First-principles data

GGA-PBEsol run on Zr4MgSn [I422] finished: DOS near E_F (about ±0.2 eV) = 1.014 states/eV per atom, G_VRH = 38.35 GPa, isotropic Young's modulus in the Voigt–Reuss–Hill (VRH) scheme = 101.6 GPa, elastic stiffness coefficient c11 = 118.6 GPa, elastic stiffness coefficient c12 = 87.34 GPa, elastic stiffness coefficient c13 = 75.00 GPa
GGA-PBEsol run on SnZn4GeO8 [No. 12] finished: ΔH_f = -1.5 eV per atom
GGA-PBEsol run on Au2Nb3 [No. 139], uniaxial strain ∥ [100]: +1.5% finished: min. optical phonon freq. at Γ (imag. as negative) = 95.44 1/cm
PBEsol+SOC run on TlCuPtMg [No. 216] finished: ΔH_f = -0.2 eV per atom
HSE06+D3 run on Mg2Ga2S5 [P-3m1] finished: calculated minimum direct energy gap = 2.442 eV
r²SCAN run on Cu2ZnSiSe2Te2 [Fmm2], +1% uniaxial strain along [001] finished: min. optical phonon freq. at Γ (imag. as negative) = 57.86 1/cm
r²SCAN run on CdY2Ag [P4/mmm], on the lattice of MgY2Ag finished: calculated band gap E_g = 0.0 eV
TM run on AlGaScN3 [No. 156], ε_biax = +1.5% in the (0001) plane finished: strain energy per atom = 6.818 meV/atom, average in-plane stress (tensile positive) = 7.809 GPa
RS-DDH run on IrAuS2 [No. 166], uniaxial strain ∥ [0001]: -2% finished: calculated minimum direct energy gap = 2.275 eV
AM05 run on Sc2Te3 [No. 167] finished: ΔH_f = -1.2 eV per atom
DD-r²SCANH run on GeC [R3m] finished: calculated minimum direct energy gap = 4.483 eV
r²SCAN+D3(BJ) run on InScS3 [No. 11] finished: volume = 24 Å3/atom
LAK run on TiRh4 [I4/mmm] finished: ΔH_f = -0.3 eV per atom
HSE06+D3(BJ) run on MoTaCSe2 [No. 156] finished: min. optical phonon freq. at Γ (imag. as negative) = 117.1 1/cm
GGA-PBEsol run on LiO [No. 136], pressure: 12 GPa finished: volume = 8 Å3/atom [observed: LiO (P63/mmc) at ambient pressure: volume 8.37 Å³/atom (diffraction)]
r²SCAN run on Cs2SiS3 [C2/m] (remark: without LO-TO splitting) finished: highest-frequency Γ mode without LO–TO splitting = 583 1/cm
HSE06+D3 run on TeCl3 [No. 8], pressure: 4 GPa finished: calculated band gap E_g = 3.6 eV
DFT-LDA run on KHO [No. 36] finished: volume = 12 Å3/atom [observed: KHO (P21/c): volume 14.04 Å³/atom (diffraction)]
HSE06+D3(BJ) run on ZrPt2S5Se [P3m1] (remark: without LO-TO splitting) finished: highest-frequency Γ mode without LO–TO splitting = 370 1/cm
WC run on SnNbHf [No. 107] finished: DOS near E_F (about ±0.2 eV) = 0.929 states/eV per atom, Fermi-surface average of v_F = 2.508 10⁵ m/s
r²SCAN run on TaCuO3 [No. 167] (remark: without LO-TO splitting) finished: highest-frequency Γ mode without LO–TO splitting = 848 1/cm
GGA-PBEsol run on Y3ZnN [No. 221] finished: mass density = 5.486 g cm⁻³, mean nearest-neighbor separation = 2.552 angstrom, cell length a = 4.714 angstrom, ⟨d⟩ from the Zn site to its 12 NNs = 3.333 angstrom
DD-r²SCANH run on MgCs2SiS4 [No. 121] finished: calculated minimum direct energy gap = 5.636 eV
GGA-PBEsol run on SnLa4Se3 [No. 139] finished: elastic stiffness coefficient c33 = 174.0 GPa, elastic stiffness coefficient c44 = 19.45 GPa, isotropic Poisson ratio (VRH) = 0.278, longitudinal sound velocity v_l (polycrystalline) = 4.194 km s⁻¹, speed of sound (shear waves, polycrystal) = 2.326 km s⁻¹, Θ_D (elastic) = 251.0 K
MACE-MPA-0 (machine-learned potential) run on Ta5NbC3 [P3m1] finished: elastic stiffness coefficient c44 = 96.65 GPa, isotropic Poisson ratio (VRH) = 0.313, longitudinal sound velocity v_l (polycrystalline) = 5.712 km s⁻¹, speed of sound (shear waves, polycrystal) = 2.978 km s⁻¹, Θ_D (elastic) = 413.1 K
HSE12 run on BiCu4 [No. 87] finished: volume = 15 Å3/atom
MACE-MPA-0 (machine-learned potential) run on BaB2SiS6 [No. 1] finished: ΔH_f = -0.9 eV per atom
TM run on TiZn [Cmmm] finished: DOS near E_F (about ±0.4 eV) = 0.677 states/eV per atom
HSE run on MnCo2Sn [Fm-3m], +1.5% uniaxial strain along [110] finished: magnetic moment per atom = 1.9 μB per atom [observed: unstrained MnCo2Sn (Fm-3m): saturation moment per atom 1.27 μB (saturation magnetisation)]
GGA-PBEsol run on Ga3AlPBi3 [Pmm2] finished: K_0 = 49 GPa
r²SCAN+D4 run on Al3GaSb3As [No. 25] (remark: doubtful) finished: conduction-band effective mass = 0.17 m_0
r²SCAN+SOC run on Ga5NSb4 [Cm] (remark: doubtful: it includes the strain energy of another functional's geometry) finished: ΔH_f = -0.1 eV per atom